DFT results

Ca4Mn3PtO12 (P21/c, no. 14) by r2SCAN+U → atomic volume 11 Å^3/atom
Sr2LuGaO5 (Ima2, no. 46) by DFT-PBEsol → atomic volume 15 Å^3/atom
CoMnO3(OH) (Pm) by DFT-r2SCAN → atomic volume 8 Å^3/atom
Ca2Co4GaP3 (P4mm, no. 99) by DFT-r2SCAN → atomic volume 15 Å^3/atom
Li4Rh2ZnPb (I-42d, no. 122) by DFT-PBE → atomic volume 15 Å^3/atom
LiFe6Ge6 (P6/mmm, no. 191) by DFT-r2SCAN → atomic volume 14 Å^3/atom
LiCoSn (F-43m) by DFT-PBE → atomic volume 17 Å^3/atom
LiZnAs (P4/nmm, no. 129) by r2SCAN+rVV10 → atomic volume 17 Å^3/atom
AcOBr (P4/nmm, no. 129) by rev-vdW-DF2 → atomic volume 23 Å^3/atom [measured: volume 22.62 Å³/atom (diffraction)]
CoTiO3 (R3c, no. 161) by DFT-r2SCAN → atomic volume 10 Å^3/atom [measured: CoTiO3 (R-3): volume 10.31 Å³/atom (diffraction)]
Sc2AlSi2 (Immm) by DFT-r2SCAN → atomic volume 17 Å^3/atom
GdTaN2 (P63/mmc, no. 194) by DFT-r2SCAN → atomic volume 12 Å^3/atom
ScV2Si2 (I4/mmm) by DFT-PBE → atomic volume 15 Å^3/atom
CsPb2FeO6 (Pm) by r2SCAN+U → atomic volume 20 Å^3/atom
Ti2Pd2In (P4/mbm, no. 127) by DFT-r2SCAN → atomic volume 17 Å^3/atom
AlMoO3 (P63/mmc, no. 194) by r2SCAN+U → atomic volume 11 Å^3/atom